First-principles data

We ran PET-OMAD-S (machine-learned potential) on ZnAlInSe4 (I-4) and found that its volume per atom is 24.8 Å³/atom.
When gallium(III) antimonide-I (external pressure of 1 GPa) is calculated with PET-OMAD-S (machine-learned potential), the volume per atom is 28.0 Å³/atom.
In experiments on Ga (Cmce), the volume is 19.47 Å³/atom (diffraction). When elemental gallium-I is calculated with GGA-PBE, the volume per atom is 20.7 Å³/atom.
As measured, VN (Fm-3m) has a volume of 8.82 Å³/atom (293 K, diffraction). We ran MACE-MPA-0 (machine-learned potential) on WC-type vanadium(III) nitride and found that its volume per atom is 8.8 Å³/atom.
We ran GGA-PBEsol on WMoSi (R3m) and found that its volume per atom is 14.8 Å³/atom.
Experimentally, RbYS2 (R-3m) has a volume of 26.95 Å³/atom (302 K, diffraction). When RbYS2 (R-3m) is calculated with GGA-PBEsol, the volume per atom is 26.4 Å³/atom.
Experimentally, NaNCS (Pnma) has a volume of 19.36 Å³/atom (diffraction). We ran PET-MAD-S 1.6 (machine-learned potential) on NaNCS (R3m) and found that its volume per atom is 19.7 Å³/atom.
As measured, CaSi (Cmcm) at ambient pressure has a volume of 24.22 Å³/atom (diffraction). We ran GGA-PBEsol on CrB-type calcium monosilicide (external pressure of 8 GPa) and found that its volume per atom is 20.6 Å³/atom.
In experiments on SrO (Fm-3m) at ambient pressure, the volume is 17.01 Å³/atom (diffraction). When rocksalt strontium monoxide (external pressure of 6 GPa) is calculated with rigid-ion Morse (force field), the volume per atom is 15.9 Å³/atom.
Measurements on Li (Im-3m) find a volume of 21.63 Å³/atom (293 K, diffraction). We ran PET-OMat-S (machine-learned potential) on Li (elemental lithium) (Im-3m) and found that its volume per atom is 20.2 Å³/atom.
When WGeSi (I4mm) is calculated with PBE+rVV10L, the volume per atom is 14.5 Å³/atom.
When NbMoN2 (Imm2) is calculated with PET-MAD-S 1.6 (machine-learned potential), the volume per atom is 10.4 Å³/atom.